{"compound": "Ge2Si", "space_group": "No. 156", "system": "+2% uniaxial strain parallel to [11-20]", "method": "r2SCAN", "lattice constant a [Å]": 3.940, "lattice constant c [Å]": 19.47, "density [g/cm³]": 4.346, "mean distance to the nearest neighbour [Å]": 2.413, "shortest distance from Si to its first shell of neighbours [Å]": 2.391, "longest distance from Si to its first shell of neighbours [Å]": 2.429}
{"compound": "Li2TaNbO6", "space_group": "R-3", "method": "HSE06@PBE", "calculated band gap [eV]": 4.7}
{"compound": "NbAs", "space_group": "I41md", "system": "on the lattice of NbP", "method": "PBE", "remark": "doubtful", "shear modulus (Hill average) [GPa]": 86.45, "Young's modulus (Hill average) [GPa]": 232.4, "elastic constant C11 [GPa]": 371.8, "elastic constant C12 [GPa]": 236.7, "elastic constant C13 [GPa]": 199.4, "elastic constant C33 [GPa]": 274.3}
{"compound": "NaBaNbBiO6", "space_group": "F-43m", "system": "at 12 GPa", "method": "r2SCAN", "volume [Å³ per atom]": 14}
{"compound": "AlC2Nb", "space_group": "No. 166", "method": "PBE", "elastic Debye temperature [K]": 719.2}
{"compound": "AlHgInSe2Te2", "space_group": "No. 5", "method": "SevenNet-l3i5 (machine-learned potential)", "formation energy [eV per atom]": -0.5}
{"compound": "Mg2Cd3Te5", "space_group": "R3m", "method": "r2SCAN", "calculated band gap [eV]": 1.7, "measured": "Cd0.6Mg0.4Te (alloy, F-43m): band gap 2.35 eV (film, 5 K)"}
{"compound": "MoN2Ta", "space_group": "No. 156", "system": "-0.5% uniaxial strain parallel to [0001]", "method": "PET-OMAD-S (machine-learned potential)", "volume [Å³ per atom]": 10}
{"compound": "CoGeNiSi", "space_group": "No. 99", "method": "PBE", "remark": "doubtful: it includes the strain energy of another functional's geometry", "formation energy [eV per atom]": -0.3}
{"compound": "S2SeTeZn4", "space_group": "No. 25", "method": "PBEsol", "volume [Å³ per atom]": 22}
{"compound": "Ga3O6Sc", "space_group": "No. 8", "method": "PW91", "electron effective mass [electron masses]": 0.29}
{"compound": "O4SiSn", "space_group": "No. 216", "method": "r2SCAN", "remark": "doubtful", "hole mass (harmonic mean over directions) [m_e]": 2.573}
{"compound": "BiCl2CuTe", "space_group": "No. 63", "method": "MACE-MPA-0+D3(BJ) (machine-learned potential)", "volume [Å³ per atom]": 25}
{"compound": "As2Cd2ScTa", "space_group": "No. 22", "method": "PBEsol", "density of states within about 0.2 eV of the Fermi level [states/eV per atom]": 0.762}
{"compound": "α-quartz silicon(IV) oxide", "method": "Tersoff (force field)", "energy relative to the Cmcm structure [meV/atom]": -80.14}
{"compound": "WSnSe4", "space_group": "P-6m2", "system": "+2.4% biaxial strain in the (0001) plane", "method": "rev-vdW-DF2", "density of states within about 0.2 eV of the Fermi level [states/eV per atom]": 0.279, "mean in-plane stress, positive in tension [GPa]": 2.848}
{"compound": "Fe7O8", "space_group": "R-3m", "system": "-3% uniaxial strain along [0001]", "method": "PET-OMat-S (machine-learned potential)", "volume [Å³ per atom]": 11}
{"compound": "HfSi6Ta2", "space_group": "No. 21", "method": "PET-OMat-S (machine-learned potential)", "formation energy [eV per atom]": -0.5}
{"compound": "CoCu5Sn6", "space_group": "No. 148", "system": "ε_biax = +3% in the (0001) plane", "method": "PBE", "calculated band gap [eV]": 0.0}
{"compound": "WO3 (tungstia)", "space_group": "No. 63", "method": "r2SCAN+D3(BJ)", "volume [Å³ per atom]": 16, "measured": "WO3 (P21/c): volume 13.22 Å³/atom (diffraction)"}
{"compound": "RbSSeTi", "space_group": "No. 25", "method": "LDA", "density of states within about 0.2 eV of the Fermi level [states/eV per atom]": 0.788, "mean Fermi velocity [10⁵ m/s]": 1.355, "spin polarisation near the Fermi level [%]": 59.01, "largest spin moment on one atom [μB]": 0.725}
{"compound": "ScTaO4 (scandium orthotantalate)", "space_group": "No. 30", "system": "-1.6% uniaxial strain parallel to [001]", "method": "r2SCAN", "volume [Å³ per atom]": 12}
{"compound": "Cd4MgS4Se", "space_group": "No. 160", "method": "PW91", "volume [Å³ per atom]": 26}
{"compound": "AlCo2Ir", "space_group": "No. 71", "system": "-1% uniaxial strain parallel to [100]", "method": "PBEsol", "volume [Å³ per atom]": 12}